Simulation summary

According to HSE06, LiMgBO3 (lithium magnesium borate) in No. 2 has a theoretical direct band gap of 6.919 eV.

According to rVV10, Ag2WTe4 in I-42m has a frequency of the lowest Γ-point optical mode (negative values denote imaginary frequencies) of 38.09 cm^-1.

At the r2SCAN+rVV10 level, TaW2B6 in No. 166 shows an E_form of -0.29 eV per atom.

At the GW (G0W0@HSE06) level, CdHg2ZnTe4 in P-4m2 (+1% biaxial strain in the (110) plane) shows a theoretical band-gap energy of 0.82 eV.

According to r2SCAN+D3(BJ)-ATM, VTa4HfC6 in No. 164 has a mean density of states in a window of roughly ±0.4 eV centred on E_F of 0.337 states/eV per atom.

At the r2SCAN level, Hf3NbPd8 in Immm shows a mean density of states in a window of roughly ±0.4 eV centred on E_F of 0.480 states/eV per atom.

At the r2SCAN level, ordered Sn0.75Ge0.25O2 in No. 65 shows a frequency of the lowest Γ-point optical mode (negative values denote imaginary frequencies) of 125.3 cm^-1, a mean phonon thermal conductivity κ_ph at a temperature of 300 K of 29.04 W/m·K and a direction-averaged lattice contribution to the thermal conductivity at 300 K with every element isotopically pure of 30.27 W/m·K.

According to PET-OMat-S+D3(BJ) (machine-learned potential), rutile SnO2 in P42/mnm (-1% biaxial strain in the (110) plane) has an atomic volume of 12.2 A^3/atom. In experiments on unstrained SnO2 (P42/mnm), the volume is 11.91 Å³/atom (diffraction).